Calculated properties

When HfZrCN (P2/m) (initialized in form 2 of P2/m) is calculated with DFT (PBEsol), the density is 10.20 g/cm³, the mean distance to the nearest neighbour is 2.279 Å, the lattice constant a is 5.609 Å, the lattice constant b is 3.242 Å, the lattice constant c is 10.76 Å and the β of the conventional cell is 99.97 °.

When HfScW2Mo2 (Imm2) is calculated with MS2, the calculated band gap is 0.00 eV.

When Cd2HgS2Se (P3m1) (biaxially strained by -0.8% in the (0001) plane) is calculated with Stillinger-Weber (force field), the volume is 25.6 Å³ per atom.

We ran DFT (PBE) on Co2Cu (I4/mmm) and found that its net moment is 1.05 μB per atom.

When Fe7O8 (R-3m) is calculated with DFT (r2SCAN), the calculated band gap is 0.00 eV.

When Pb3ZrTi2O9 (Cmmm) is calculated with mBJ, the calculated smallest direct gap is 2.721 eV.

We ran optB88-vdW on InGa3N3As (P3m1) and found that its volume is 15.8 Å³ per atom.

We ran DFT (LDA) on MoSeTe (P-6m2) and found that its elastic constant C13 is 14.74 GPa, its elastic constant C33 is 55.43 GPa, its elastic constant C44 is 23.85 GPa and its Poisson's ratio (Hill average) is 0.194.

When Ti5CN4 (Immm) (-0.8% uniaxial strain along [001]) is calculated with CHGNet 0.3.0 (machine-learned potential), the energy relative to the unstrained cell is 0.420 meV/atom and the uniaxial stress, positive in tension is -1.731 GPa.

When TaCoW2 (F-43m) (biaxially strained by +1% in the (001) plane) is calculated with SevenNet-0 (machine-learned potential) (remark: not the ground state), the volume is 15.4 Å³ per atom.

We ran PW91 on Ga3P2As (P3m1) (shear strain of +1.8% between the [1-100] and [0001] directions) and found that its hole mass (harmonic mean over directions) is 0.172 m_e.

We ran PET-OMAD-S (machine-learned potential) on Ag2Nb3S6Te (Amm2) and found that its volume is 19.0 Å³ per atom.

When Pb4SSeTe2 (P2/m) is calculated with PET-OMat-S (machine-learned potential) (remark: without LO-TO splitting), the top optical phonon is 144 cm⁻¹.

We ran DFT (PBEsol) on Ge2ZrTiO6 (I4mm) and found that its mean electron mass is 0.43 electron masses.

When YInB2N4 (Pmmm) is calculated with PET-MAD-S 1.6 (machine-learned potential), the volume is 10.8 Å³ per atom.

We ran DFT (r2SCAN) on Pb2HfTiO6 (P4/mmm) (remark: doubtful: it includes the strain energy of another functional's geometry) and found that its energy of formation is -2.69 eV per atom.

When HgZnS2 (Cm) is calculated with DFT (r2SCAN), the lattice constant a is 13.27 Å, the lattice constant b is 3.964 Å, the lattice constant c is 11.41 Å, the density is 6.070 g/cm³, the mean distance to the nearest neighbour is 2.388 Å and the β of the conventional cell is 115.4 °.

When NbZr2O6 (P-3m1) is calculated with rSCAN, the volume is 10.7 Å³ per atom.

When Hg4S2SeTe (P3m1) (biaxially strained by -3% in the (11-20) plane) is calculated with DFT (PBE), the energy relative to the unstrained cell is 9.541 meV/atom and the mean in-plane stress, positive in tension is -1.601 GPa.

When ZrTaCu2 (P4mm) is calculated with EAM (force field), the volume is 15.4 Å³ per atom.

When Ba3Ag2 (R-3) (ε_[11-20] = -1%, uniaxial) is calculated with MACE-MPA-0 (machine-learned potential), the volume is 41.4 Å³ per atom.

We ran PET-MAD-S 1.6 (machine-learned potential) on Mo6AlGe (Pm-3) and found that its lowest optical phonon at the zone centre (negative if imaginary) is 141.5 cm⁻¹.

We ran SevenNet-0 (machine-learned potential) on CdTaO3 (Pm-3m) and found that its energy of formation is -2.02 eV per atom.

When CdZnSiO4 (Pmc2_1) (under 4 GPa pressure) is calculated with DFT (PBE), the calculated smallest direct gap is 1.522 eV.

When gold dioxide (AuO2) (Cmcm) is calculated with PBE+D3(BJ), the density is 9.105 g/cm³ and the mean distance from the Au site to its 6 nearest neighbours is 2.253 Å.

We ran DFT (PBEsol) on CoTiAl2 (R3m) and found that its volume is 14.5 Å³ per atom.

We ran DFT (PBE) on a two-dimensional crystal of SnPt3S2Se6 (-0.8% uniaxial strain along the shortest lattice vector) and found that its calculated smallest direct gap is 1.038 eV.

When RuNiSi4 (R-3m) is calculated with DFT (PBEsol), the density of states within about 0.2 eV of the Fermi level is 0.349 states/eV per atom.

We ran DFT (PBE) on HfZrTi2O8 (C2/m) (uniaxial [001] strain of -2.25%, laterally clamped) and found that its mean distance to the nearest neighbour is 1.985 Å, its shortest distance from Hf to its first shell of neighbours is 2.059 Å and its longest distance from Hf to its first shell of neighbours is 2.086 Å.

We ran PET-OMat-S (machine-learned potential) on MoCoSiGe (Pmm2) and found that its energy of formation is -0.10 eV per atom.

When V4CoSb2 (I4/mcm) is calculated with DFT (PBE), the net moment is 0.02 μB per atom.

We ran DFT (r2SCAN) on NaInS2 (Pna2_1) and found that its volume is 27.0 Å³ per atom. As measured, NaInS2 (R-3m) has a volume of 20.76 Å³/atom (diffraction).